formula; symmetry; system; method; remark; result; experiment
GaAl₂Sb₃; No. 31; -; r2SCAN; without LO-TO splitting; highest-frequency Γ mode without LO–TO splitting 334 cm-1; -
tetragonal SrC₂; No. 139; under biaxial strain of +0.5% in the (100) plane; r2SCAN; -; V/N 19.3 A^3/atom; unstrained SrC2 (I4/mmm): volume 19.09 Å³/atom (diffraction)